Q: What does EAM (force field) give for AgCoCu2 (Cmmm, #65) (remark: without LO-TO splitting)?
A: The top zone-centre optical mode is 255 cm^-1.

Task: estimate the r2SCAN+rVV10 result for CoNa2O4Sn (C2/m, #12) (under biaxial strain of -2% in the (001) plane) (remark: doubtful).
Answer: reciprocal of the direction-averaged inverse hole effective mass 5.436 m0

When NiWO4 (P2/c) is measured, the smallest direct gap is 3.0 eV (nanostructure, UV-Vis-NIR absorbance).
Q: What does DFT-PBEsol give for NiWO4 (nickel tungsten oxide) (P2/c, #13) (ferromagnetic (001) planes stacked antiferromagnetically)?
A: The calculated smallest direct gap is 0.800 eV.

Task: estimate the DFT-r2SCAN result for ZnCdO2 (P4/mmm) (+2.4% biaxial strain in the (100) plane).
Answer: volume 11.9 Å^3/atom